First-principles data

Task: estimate the r²SCAN+D3(BJ) result for melilite-type Be2Y2SiO7.
Answer: volume 10 Å³/atom
When Be2Y2SiO7 (P-421m) is measured, the volume is 10.50 Å³/atom (diffraction).

Task: estimate the PBEsol result for AgCu2Al4 [Fmm2, no. 42].
Answer: volume 15 Å³/atom

Q: What does PBEsol give for Na2OsRuF12 [C2]?
A: The volume is 15 Å³/atom.

Task: estimate the PBEsol result for Ca5Au4Ge [P4/mmm, no. 123].
Answer: volume 23 Å³/atom

Task: estimate the r2SCAN result for Tl2HgSnS4 [C2, no. 5].
Answer: volume 27 Å³/atom

Task: estimate the r2SCAN result for Y2O [Fddd, no. 70].
Answer: volume 20 Å³/atom

Task: estimate the r2SCAN result for Ta4Ru2NiPdSn4 [I-4, no. 82].
Answer: volume 19 Å³/atom

Task: estimate the HSE06 result for Ir4SbAs3Te4 [P1].
Answer: volume 20 Å³/atom

Task: estimate the r2SCAN result for TiIn2 [Cmmm, no. 65].
Answer: volume 20 Å³/atom

Task: estimate the HSE06 result for SnSSe [F-43m].
Answer: volume 25 Å³/atom

Q: What does PBEsol give for A-type holmium oxide (remark: not the ground state)?
A: The volume is 13 Å³/atom.
In the lab, Ho2O3 (Ia-3) shows a volume of 14.91 Å³/atom (diffraction).

Task: estimate the r²SCAN+rVV10 result for VRuNiGa [I-4m2, no. 119].
Answer: volume 13 Å³/atom